## rhombohedral MgAl2TiO6 [R3], -1.2% uniaxial deformation along [0001]
PBEsol results
remark: without LO-TO splitting
top zone-centre optical mode: 713 1/cm

## tetragonal CaAl2Cu4 [I4/mmm], at the lattice parameters of CaMg2Cu4
PBEsol results
electrical resistivity at 300 K: 16.2 μΩ·cm

## orthorhombic BaAu2GaIn [F222]
PET-MAD-S 1.6 (machine-learned potential) results
volume per atom: 24.8 Å^3/atom

## orthorhombic HfZn5 [Cmmm]
HSE06 results
electronic density of states near the Fermi level (within about 0.2 eV): 0.288 states/eV per atom

## trigonal Ga5Al3P8 [P3m1], at the lattice parameters of Ga5Al3As8
r2SCAN results
calculated lowest direct band-gap energy E_dir: 1.562 eV

## rhombohedral Nb2AlC [R-3m]
HSE06 results
softest optical mode frequency at q = 0 (negative if unstable): 169.1 1/cm

## orthorhombic InB3Sb2As2 [Amm2], -4.5% biaxial strain parallel to (001)
r2SCAN results
cell parameter a: 3.489 Å
unit-cell parameter b: 7.412 Å
lattice parameter c: 11.34 Å
mass density: 6.122 g/cc
average nearest-neighbor distance: 2.200 Å
minimum first-shell distance around In: 2.457 Å

## NaBiF4 [I41/amd]
HSE06 results
softest optical mode frequency at q = 0 (negative if unstable): -43.74 1/cm

## tetragonal Zn4S3Se [P-4m2]
r2SCAN+D4+SOC results
volume per atom: 20.1 Å^3/atom

## Co2Fe [C2/c], +2.4% uniaxial strain along [010], other dimensions held
PBEsol results
remark: without LO-TO splitting
top zone-centre optical mode: 299 1/cm

## hexagonal SrCaAs2 [P-6m2]
r2SCAN results
remark: doubtful: the gap is so narrow that the bands may be crossed or inverted
calculated band gap Eg: 0.10 eV

## MnTe [F-43m], on the lattice of MgTe
r2SCAN results
remark: without LO-TO splitting
top zone-centre optical mode: 166 1/cm
expt.: MnTe (F-43m): highest zone-centre phonon = 190 cm⁻¹ (film, 17 K, Raman scattering)

## Cs2Cu2Cl2IBr [Amm2], +3% uniaxial strain along [001]
optPBE-vdW results
energy difference ΔE with respect to the unstrained lattice: 1.232 meV atom⁻¹
axial stress under uniaxial loading (tensile positive): 0.438 GPa

## monoclinic Ag2HgSiSeTe3 [Cm]
r2SCAN results
volume per atom: 30.1 Å^3/atom

## rhombohedral Ag3LuBr6 [R3]
PBEsol results
bulk modulus B: 40 GPa

## monoclinic PB3O6 [C2]
r2SCAN results
volume per atom: 10.3 Å^3/atom

## HfZr3Zn2 [P4mm], on the lattice of HfZr3Au2
r2SCAN results
electrical resistivity at 300 K: 52.4 μΩ·cm

## Ba2ZrNbO6 [Fm-3m]
LDA results
volume per atom: 13.9 Å^3/atom

## tetragonal In8As7Sb [P-4m2]
GFN1-xTB (tight binding) results
remark: without LO-TO splitting
top zone-centre optical mode: 228 1/cm

## tetragonal RuPd2NiGe2 [P-4m2], +1.5% [001] uniaxial strain, lateral dimensions fixed
HSE06 results
remark: without LO-TO splitting
top zone-centre optical mode: 275 1/cm

## tetragonal Ti5Co [P4/mmm]
HSE06 results
net magnetic moment μ: 0.03 μ_B/atom

## V4Se4Br3Cl [Cm]
HSE06+D3(BJ) results
remark: doubtful: the cell and its end members may not have kept one structure
energy relative to the composition-weighted average of VSeBr and VSeCl in their P21/m forms: 1.567 meV atom⁻¹

## Pb5SnTe6 [P-3m1]
PBEsol results
volume per atom: 33.1 Å^3/atom

## rhombohedral In5As2P3 [R3m]
r2SCAN+D3(BJ)-ATM results
hole conductivity effective mass (directional harmonic mean): 0.116 m_0